As measured, unstrained LaAg2In (Fm-3m) has a volume of 22.90 Å³/atom (diffraction).
Q: What does MACE-MPA-0 (machine-learned potential) give for L21 LaAg2In (+1.5% biaxial strain in the (110) plane)?
A: The mean atomic volume is 24 Å³/atom.